Computed values

We ran DFT (LDA) on MgZrRu4 [No. 216] and found that its mean atomic volume is 15 Å^3/atom.

When PtAu3 [No. 12] is calculated with N12, the mean density of states in a window of roughly ±0.2 eV centred on EF is 0.386 states/eV per atom and the ⟨vF⟩ is 7.922 10⁵ m/s.

When Nb2Ir3Pt3 [Fmmm] is calculated with HISS, the theoretical bandgap energy is 0.0 eV.

We ran PET-OMAD-S (machine-learned potential) on In2Al3Sb5 [R3m] and found that its ΔEf is -0.1 eV atom⁻¹.

We ran r2SCAN+D3(BJ) on zirconium monotelluride [No. 129] (under biaxial strain of +2.4% in the (001) plane, other dimensions fixed) and found that its strain-induced change in total energy is 19.03 meV per atom and its avg. in-plane stress (+ = tension) is 4.820 GPa.

As measured, AgGaTe2 (I-42d) has a bulk modulus of 41.21 GPa (powder). We ran DFT-PBEsol on AgGaTe2 [I-42d] and found that its compression modulus is 49 GPa.

We ran DFT (r2SCAN) on Sr2Pt2Cd [No. 71] and found that its electron-phonon resistivity at 300 K is 15 μΩ-cm.

We ran DFT (LDA) on Pt4Cu3 [No. 146] and found that its mean density of states in a window of roughly ±0.2 eV centred on EF is 0.816 states/eV per atom.

We ran DFT-PBEsol on MgCdIn4O8 [No. 216] and found that its ε∞ (isotropic average) is 4.514, its lattice thermal conductivity (κxx + κyy + κzz)/3 at 300 K is 13.11 W/(m·K), its isotropic average of the lattice thermal conductivity tensor at 300 K in the absence of isotopic disorder is 13.20 W/(m·K), its long-wavelength refractive index n∞ averaged over polarisation directions is 2.124 and its Δn (ne − no) is 0.000.

When Ti3Fe2Zn [No. 123] (at a pressure of 5 GPa) is calculated with DFT (r2SCAN) (remark: without LO-TO splitting), the ω_max(Γ) is 368 1/cm.

We ran hybrid DFT (HSE06) on Ti3AlB4 [No. 47] and found that its mean density of states in a window of roughly ±0.2 eV centred on EF is 0.292 states/eV per atom.

When HfZr2Co3Zn3In3 [No. 44] (biaxially strained by +0.5% in the (001) plane) is calculated with PET-MAD-S 1.6 (machine-learned potential) (remark: without LO-TO splitting), the ω_max(Γ) is 227 1/cm.

We ran HSEsol+SOC on Sc4PAsBi2 [No. 10] and found that its mean atomic volume is 22 Å^3/atom.

Experiment gives VB (Cmcm) a volume of 9.16 Å³/atom (295 K, diffraction). We ran DFT (r2SCAN) on vanadium monoboride [No. 62] and found that its mean atomic volume is 9 Å^3/atom.

When RaAlO6I [P312] is calculated with DFT-PBEsol (remark: without LO-TO splitting), the ω_max(Γ) is 692 1/cm.

We ran DFT (LDA) on In3Sb2 [No. 164] (remark: without LO-TO splitting) and found that its ω_max(Γ) is 133 1/cm.